Simulation summary

revPBE run on BaIn6Zr in #123, uniaxial strain ∥ [001]: +2%, transverse dimensions constant finished: density of states N(E) averaged over approximately E_F ± 0.2 eV = 0.552 states/eV per atom, E_strained − E_unstrained = 2.307 meV/atom, uniaxial stress σ (positive in tension) = 1.185 GPa
GGA-PBE run on Co3Ga9Lu2 in #63 finished: maximum local spin moment = 0.000 Bohr magnetons
BLYP run on Pd3Pt3Si2 in #47 finished: theoretical energy band gap = 0.00 eV
r2SCAN+D3(BJ) run on WReS4 in P21/m, at 3 GPa finished: a = 5.647 Å, lattice parameter b = 3.161 Å, lattice parameter c = 11.74 Å, mass per unit volume = 7.969 g/cm³, mean nearest-neighbour (NN) spacing = 2.375 Å, minimum distance from W to its nearest neighbors = 2.377 Å
GGA-PBE run on MgCd2ZnO4 in P3m1, -1.2% biaxial strain in the (10-10) plane finished: average volume per atom = 14.6 Å^3/atom
GGA-PBEsol run on LiPbAlBi2 in Pmmm, +3.6% biaxial strain in the (001) plane (remark: doubtful: the k-mesh, or the interpolation on it, may be too coarse) finished: density of states N(E) averaged over approximately E_F ± 0.2 eV = 0.568 states/eV per atom
GGA-PBEsol run on CCrS in #31 finished: density of states N(E) averaged over approximately E_F ± 0.2 eV = 0.639 states/eV per atom
GGA-PBEsol run on CoSi4W in #123 finished: density of states N(E) averaged over approximately E_F ± 0.2 eV = 0.292 states/eV per atom
GGA-PBEsol run on InAlO3, sheet, on the lattice of GaAlO3 (remark: doubtful) finished: conduction band minimum below the vacuum level = 7.59 eV
DFT-LDA run on TiMoVN3 in Imm2, at 9 GPa finished: average volume per atom = 8.9 Å^3/atom
GGA-PBE run on ordered CoGe0.5Si0.5 in #123 finished: average volume per atom = 11.7 Å^3/atom
SCAN run on Cd2P2Pb in #115 finished: theoretical energy band gap = 0.00 eV
PET-OMat-S+D3(BJ) (machine-learned potential) run on SSe3Te2Zn6 in #156 (remark: without LO-TO splitting) finished: ω_max(Γ) = 315 cm⁻¹
GW (G0W0@PBE) run on AlAsInP in #25, +1.2% biaxial strain parallel to (001) finished: theoretical energy band gap = 1.45 eV
r2SCAN meta-GGA run on cubic caesium lead bromide, uniaxial [111] strain of -1.6% finished: average volume per atom = 41.9 Å^3/atom; vs expt.: unstrained CsPbBr3 (Pm-3m): volume = 40.45 Å³/atom (diffraction)
DFT-LDA run on thallium monoiodide (TlI), two-dimensional crystal finished: conduction band minimum below the vacuum level = 2.84 eV